DFT results

Crystal, Space group, Case, lab value, Functional, Remark, Result
monoclinic In₃Ag₅O₄, "C2/m, monoclinic", -, -, MACE-MPA-0 (machine-learned potential), without LO-TO splitting, highest-frequency Γ mode without LO–TO splitting 445 cm-1
monoclinic Cu₂Cr₆B₄O₁₇, "Cm, monoclinic", -, -, PBE+U, -, V/N 12.6 Å^3/atom
h-BN, "P6₃/mmc, hexagonal", at 1 GPa, "BN (h-BN, P63/mmc) at ambient pressure: band gap = 5.9 eV (approximate)", HSE06@PBE, -, calculated band gap 4.69 eV
Li2Pb, Fd-3m, -, -, DFT (LDA), without LO-TO splitting, highest-frequency Γ mode without LO–TO splitting 491 cm-1
hexagonal CO₂, "P6₂22, hexagonal", at 12 GPa, -, DFT-HSE06, -, calculated minimum vertical band gap 8.864 eV
tetragonal Ba₃Mn₄Ge₁₆, "I4/mmm, tetragonal", -, -, DFT-PBE, -, largest atomic spin magnetic moment 2.310 μ_B
rhombohedral LaFe₂BiO₆, "R32, rhombohedral", -, -, DFT-PBEsol, -, D(E) averaged from about 0.2 eV below to about 0.2 eV above EF 0.553 states/eV per atom; degree of spin polarisation around EF -64.91 %; largest atomic spin magnetic moment 2.659 μ_B
hexagonal RbAu₄In₆, "P-6m2, hexagonal", -, -, r2SCAN+D4, -, D(E) averaged from about 0.4 eV below to about 0.4 eV above EF 0.324 states/eV per atom
ScB12, Fm-3m, "-2.25% biaxial strain in the (110) plane, other dimensions held", -, LAK, -, D(E) averaged from about 0.4 eV below to about 0.4 eV above EF 0.072 states/eV per atom; strain energy 16.20 meV atom⁻¹; half-trace of the in-plane stress tensor (compression negative) -14.87 GPa
monoclinic Ga₂Al₃P₃As₂, "Cm, monoclinic", "ε_biax = -4.5% in the (100) plane, all other strains zero", -, DFT-PBE, -, calculated band gap 1.01 eV
monoclinic ordered GeS₀.₂₅Se₀.₇₅, "Pm, monoclinic", uniaxial [001] strain of -1%, "GeS0.25Se0.75 (alloy, Pnma): band gap = 1.27 eV (nanostructure, diffuse reflectance)", HSE06@PBE, -, calculated band gap 1.32 eV
hexagonal InFeO₃, "P6₃/mmc, hexagonal", -, -, SCAN, -, magnetic moment per atom 0.97 μB per atom
rhombohedral BiFeO₃, "R3c, rhombohedral", at 4.5 GPa, "BiFeO3 (rhombohedrally distorted perovskite, R3c) at ambient pressure: ordered moment = 4.11 μB (single crystal, for Fe)", DFT-HSE06, -, calculated minimum vertical band gap 3.347 eV; largest atomic spin magnetic moment 4.119 μ_B
trigonal TaWMoP₃, "P3m1, trigonal", uniaxial [0001] strain of +1.5%, -, PET-MAD-S 1.6 (machine-learned potential), -, strain energy 3.528 meV atom⁻¹; stress along the uniaxial loading direction (positive for tension) 4.969 GPa
NbWS₂Se₂, -, isolated sheet, -, DFT-PBEsol, -, WF 5.66 eV
ScBN2, R3m, -, -, DFT-PBEsol, -, conduction-band effective mass 1.27 m0
hexagonal TaW₂MoS₈, "P-6m2, hexagonal", +1% (0001) biaxial strain, -, PBE+D3(BJ), -, V/N 18.0 Å^3/atom
Ni2HfTiO6, R3, -, -, mBJ, -, magnetic moment per atom 0.40 μB per atom
wurtzite LiI, -, -, "LiI (NaCl structure, Fm-3m): bulk modulus = 17.26 GPa (ultrasonic)", DFT-PBE, -, incompressibility 15 GPa
WSSe, -, "sheet, +1% biaxial strain in its plane", -, SCAN, doubtful, electron affinity 4.35 eV
In2GeSiO7, Cm, -0.75% biaxial strain in the (001) plane, -, PET-MAD-S 1.6+D3(BJ) (machine-learned potential), -, strain energy 0.738 meV atom⁻¹; half-trace of the in-plane stress tensor (compression negative) -1.258 GPa
tetragonal ordered AlAs₀.₅P₀.₅, "P-4m2, tetragonal", uniaxial [001] strain of +1.5%, -, PBE+D3(BJ), without LO-TO splitting, highest-frequency Γ mode without LO–TO splitting 417 cm-1
Sn2GeC, P-4m2, at 4 GPa, -, DFT-PBE, -, volumetric change -4.997 %
tetragonal YSc₂AlN₄, "I4/mmm, tetragonal", uniaxial [100] strain of +3%, -, DFT-PBEsol, -, c 8.723 Å; ρ 4.664 g/cm³; average distance from each atom to its closest neighbor 2.125 Å; minimum first-shell distance around Sc 2.173 Å; longest Sc bond length in the first coordination shell 2.359 Å; average lateral strain -0.568 %
orthorhombic SrHgPBr, "Pmm2, orthorhombic", "+2% strain along the [001] axis, no transverse cell relaxation", -, PBE+D3, -, calculated minimum vertical band gap 1.033 eV
orthorhombic ordered Si₀.₅Ge₀.₅, "Pmna, orthorhombic", strained +4.5% in shear between [100] and [010], -, MS2, -, lowest optical phonon frequency at Γ (imaginary shown as negative) 77.04 cm-1
orthorhombic Co₃Pd, "Pmm2, orthorhombic", -, -, DFT (LDA), -, magnetic moment per atom 1.30 μB per atom
CdPdO2, Pmna, -, -, WC, doubtful: it includes the strain energy of another functional's geometry, heat of formation -0.71 eV atom⁻¹
CaFe2O4-type CaCo₂O₄, -, uniaxial [100] strain of +1%, -, DFT-r2SCAN, -, strain energy 0.763 meV atom⁻¹; stress along the uniaxial loading direction (positive for tension) 2.890 GPa
trigonal Hf₂SnO₆, "P-3m1, trigonal", at 2.5 GPa, -, DFT-PBEsol, -, lowest optical phonon frequency at Γ (imaginary shown as negative) 90.13 cm-1
tetragonal BaYAs, "I4/mmm, tetragonal", +2% (110) biaxial strain, -, DFT-PBEsol, -, D(E) averaged from about 0.2 eV below to about 0.2 eV above EF 1.065 states/eV per atom
hexagonal ordered In₀.₅Ga₀.₅S, "P-6m2, hexagonal", +3% (0001) biaxial strain, -, r2SCAN+rVV10, -, strain energy 14.89 meV atom⁻¹; half-trace of the in-plane stress tensor (compression negative) 3.246 GPa